First-principles data

formula	space group	case	experiment	functional	result
ordered AgGaS0.5Te1.5	C2	under an applied pressure of 3 GPa	-	r²SCAN	volume per atom 26 Å3/atom
Ru2RhCo	P2/m	-	-	r²SCAN	theoretical band gap 0.0 eV
Ca2O3S3	C2	-	-	GGA-PBEsol	electron band mass 0.61 mₑ
ordered SnS0.4Te0.6	C2/m	constrained to the Ge5S2Te3 lattice	-	LDA	minimum optical phonon frequency ω_min at the Γ point (imaginary modes negative) 55.83 cm^-1
Al2CNOSc	R-3m	-3% uniaxial strain parallel to [11-20]	-	GGA-PBEsol	minimum optical phonon frequency ω_min at the Γ point (imaginary modes negative) 107.6 cm^-1
Au4BaPt	Cmmm	-	-	HSE12s	volume per atom 22 Å3/atom
CuTl2PS2	I-4m2	-	-	GGA-PBEsol	bulk elastic modulus 62 GPa
pyrite-type MgO2	-	-1.5% biaxial strain parallel to (001)	MgO2 (Pa-3): optical gap = 4.41 eV (nanostructure, UV-Vis absorption)	LAK	theoretical Eg (direct) 4.924 eV